ZrS2I2 [C2/m, No. 12]; DFT (LDA); calculated widest gap near the Fermi level 1.207 eV; calculated gap between filled and empty levels 1.207 eV
Mo2S3Se [P-6m2, No. 187], bromine replacing sulfur (site 3 of 3), 1 in 18; HSE06+D3(BJ); calculated widest gap near the Fermi level 0.445 eV; calculated gap between filled and empty levels 0.000 eV; net spin moment of the cell 1 μB; largest spin moment on one atom 0.251 μB [experiment: Mo2S3Se (alloy, P63/mmc): optical gap = 1.79 eV (1 layer, photoluminescence)]
Cd2SeTe [Pmm2], neutral Te vacancy (site 1 of 3), 24-atom cell; hybrid DFT (HSE06); calculated widest gap near the Fermi level 1.403 eV; calculated gap between filled and empty levels 1.403 eV
TiMnPtAl [F-43m], Sc substituting for Ti, 1 in 8; v2-sregTM (remark: doubtful: the moment doesn't fit the electron count, so bands are partly filled on this k-mesh); calculated widest gap near the Fermi level 0.414 eV; calculated gap between filled and empty levels 0.000 eV